## Hf₂GeSiO₈ (#119)
PBEsol results
electron effective mass: 0.56 m_e

## HfZr2TiO8 (P2), +2.25% shear strain between [010] and [001]
B3LYP results
calculated smallest direct gap: 4.788 eV

## InAl2P2As (P3m1)
PBEsol results
lowest optical phonon at the zone centre (negative if imaginary): 53.70 cm⁻¹

## cubic CsPbBr₃, at 0.5 GPa
PBE results
volume: 42.2 Å³/atom
observed: CsPbBr3 (Pm-3m) at ambient pressure: volume = 40.45 Å³/atom (diffraction)

## PtPdSi₂ (#31), +2% biaxial strain in the (010) plane, other dimensions held
r2SCAN results
density of states within about 0.2 eV of the Fermi level: 0.268 states/eV per atom
mean in-plane stress, positive in tension: 7.303 GPa

## InGaSe₂ (#23)
SevenNet-l3i5 (machine-learned potential) results
remark: without LO-TO splitting
highest zone-center phonon: 244 cm-1

## Ba2ZrSnO6 (P4/mmm), +2.4% biaxial strain in the (001) plane, other dimensions held
PBE results
mean distance to the nearest neighbour: 2.292 Å
shortest distance from Sn to its first shell of neighbours: 2.072 Å
longest distance from Sn to its first shell of neighbours: 2.157 Å

## fluorite IrO2 (Fm-3m)
MACE-MPA-0 (machine-learned potential) results
remark: doubtful: the cell is unstable against strain in DFT
bulk modulus: 312 GPa